Formula & Symmetry & System & Theory & Remark & Result & expt. \\
\hline
PtGeSTe & C2/m, monoclinic & - & r2SCAN meta-GGA & without LO-TO splitting & highest zone-center phonon 330 cm⁻¹ & - \\
In2Si & I4/mcm & - & SevenNet-l3i5 (machine-learned potential) & doubtful: it relaxed to a cell whose proportions differ from the given one's by over 8% & bulk modulus 54 GPa & - \\
AgNiTi$_2$ & P4/mmm, tetragonal & same cell size and shape as Sc$_2$NiAg & rSCAN & - & density of states within about 0.2 eV of the Fermi level 0.993 states/eV per atom; mean Fermi velocity 2.568 10⁵ m/s; spin polarisation near the Fermi level 10.89 %; largest spin moment on one atom 0.928 μB & - \\
Li2B & R-3m & - & r2SCAN+D3(BJ) & - & volume 14.0 Å³ per atom & - \\
Ni2AuAg3 & P4/mmm & - & r2SCAN meta-GGA & - & volume 15.0 Å³ per atom & - \\
Bi$_2$O$_2$Se & I4/mmm, tetragonal & under biaxial strain of +1% in the (100) plane & PET-OMat-S (machine-learned potential) & - & energy relative to the unstrained cell 1.465 meV/atom; mean in-plane stress, positive in tension 1.207 GPa & - \\
CaB$_2$HfO$_6$ & R$\bar{3}$c, rhombohedral & under biaxial strain of -2.4% in the (0001) plane & SevenNet-0 (machine-learned potential) & - & energy relative to the unstrained cell 9.637 meV/atom; mean in-plane stress, positive in tension -5.606 GPa & - \\
MgMn2Au2Sn & Imm2 & - & SevenNet-0 (machine-learned potential) & not the ground state & highest zone-centre vibration of the computed cell 266.9 cm⁻¹ & - \\
wurtzite CdTe & P6$_3$mc, hexagonal & - & r2SCAN meta-GGA & - & volume 35.3 Å³ per atom & CdTe (F-43m): volume = 34.01 Å³/atom (diffraction) \\
Cd4PbS4Se & R3m & - & HSE06 hybrid DFT & - & computed smallest direct gap 2.072 eV & - \\
MoV$_2$HfO$_6$ & R3, rhombohedral & - & r2SCAN+D3(BJ) & doubtful: the gap is so narrow that the bands may be inverted & electron effective mass 4.70 electron masses & - \\
HfCu$_2$STe$_2$ & C2/m, monoclinic & - & GGA-PBEsol & doubtful: the gap is so narrow that the bands may be inverted & electron effective mass 1.15 electron masses & - \\